First-principles data

Within GGA-PBE, Sc3InGa2N6 [R3] is found to have an average electronic part of the relative permittivity of 6.777 and an orientationally averaged refractive index in the long-wavelength limit of 2.603.

triclinic In3GaSe4 [P1] was studied in PBE+D3(BJ), where its average electron effective mass equals 0.18 m_e.

Within DFT-LDA, rhombohedral LaCo2Ge [R-3m] is found to have an enthalpy of formation of -0.43 eV atom⁻¹.

trigonal GaAlAs2 [P3m1] was studied in GGA-PBEsol, where its average volume per atom equals 22.8 Å³ per atom.

Within r2SCAN+rVV10, monoclinic TaWSSe3 [Pm] (remark: doubtful: it includes the strain energy of another functional's geometry) is found to have an enthalpy of formation of -0.83 eV atom⁻¹.

B31 MnP was studied in rVV10, where its net magnetic moment μ equals 0.68 μB per atom. When it is measured, the saturation moment per atom is 0.6 μB.

Within GGA-PBE, monoclinic NiCu5 [C2/m] is found to have a shortest interatomic distance of 2.527 Å.

Within HSE, rhombohedral Al3GaO6 [R3] is found to have a calculated widest band gap in the vicinity of the Fermi level of 6.728 eV and a calculated energy of the lowest unoccupied state relative to the highest occupied state of 6.728 eV. Measurements on Al3GaO6 (alloy, R-3c) find a band gap of 7.88 eV (film, XPS energy-loss onset).

orthorhombic HfTiN [Cmmm] was studied in MACE-MPA-0 (machine-learned potential), where its enthalpy of formation equals -1.32 eV atom⁻¹.

Within HSE, the (001) face of tetragonal YInN2 [I41/amd] (7.0 Å film) (remark: doubtful: the step to a band edge, which was taken from another method's bands, may not hold here) is found to have an electron affinity of 3.66 eV.

The (001) face of FeSi-type MnSi (4.5 Å film) was studied in GGA-PBE, where its DOS near EF (about ±0.2 eV) equals 0.634 states/eV per atom, its spin polarization near the Fermi level equals -19.44 % and its maximum site-projected spin moment equals 2.740 μB.

Lu incorporated on the La sublattice in trigonal LaAl2Ge2 [P-3m1] (1 in 6) was studied in GGA-PBE, where its lattice parameter along the a axis equals 4.322 Å, its unit-cell parameter c equals 6.928 Å, its mean dopant-site bond length (CN = 6) equals 3.027 Å and its ΔV_atom/V_atom equals -1.637 %.

Within MACE-MPA-0+D3(BJ) (machine-learned potential), tetragonal HfZrPbSiO8 [I-4m2] is found to have a highest Γ-point phonon frequency of the simulation cell of 906.7 cm-1.

hexagonal BaSi2 [P6/mmm] was studied in SevenNet-0 (machine-learned potential), where its average volume per atom equals 25.7 Å³ per atom. In experiments on it, the volume is 26.87 Å³/atom (diffraction).

Within GGA-PBEsol, the (10-10) face of rhombohedral MoIr [R-3m] (5.5 Å film) is found to have a surface energy γ of 3.06 J/m2.

Nb incorporated on the Pt sublattice (site 4 of 4) in trigonal Pt4S3Se5 [P3m1] (1 in 12) was studied in r2SCAN+rVV10, where its DOS near EF (about ±0.4 eV) equals 0.200 states/eV per atom.

The (10-10) face of 4H-SiC [P63mc] (5.3 Å film, hydrogen-capped) was studied in GGA-PBEsol, where its electron affinity equals 2.05 eV.

Within PBE+D3(BJ), InGaSe2 [P3m1] is found to have a lattice parameter along the a axis of 3.894 Å, a unit-cell parameter c of 16.26 Å, a crystallographic density Dx of 5.327 g cm⁻³, an average nearest-neighbour interatomic distance of 2.570 Å and an average spacing between adjacent layers of 8.130 Å.

The (100) face of tetragonal LaFeSi [P4/nmm] (8.1 Å film) was studied in GGA-PBEsol (remark: doubtful), where its WF equals 3.26 eV. Experimentally, LaFeSi (P4/nmm) has a work function of 3.2 eV (powder).

A neutral vacancy on the S sublattice (site 2 of 2) in a sheet of Al4TeSeS2 (32-atom cell) was studied in HSE06@PBE (remark: doubtful), where its ionization potential equals 5.70 eV.

Within r²SCAN, Sn incorporated on the Sb sublattice (site 1 of 2) in a sheet of Bi2Sb4Se3Te6 (25% Sn) is found to have a calculated widest band gap in the vicinity of the Fermi level of 0.611 eV and a calculated energy of the lowest unoccupied state relative to the highest occupied state of 0.000 eV.

Within optB86b-vdW, the (010) face of orthorhombic Ta2O5 [Pmmn] (13.1 Å film) is found to have a calculated minimum direct band gap of 1.990 eV. In experiments on bulk Ta2O5 (Amm2), the band gap is 4.0 eV (powder, diffuse reflectance).

Pd substituting for Cu in RuCu2Al6 [P-3m1] (1 in 8) was studied in PET-OMat-S (machine-learned potential), where its substitutional energy equals -1.27 eV.

Within HSE06@PBE, the (11-20) face of trigonal MgCdSe2 [P3m1] (6.5 Å film) is found to have an electron affinity of 3.59 eV.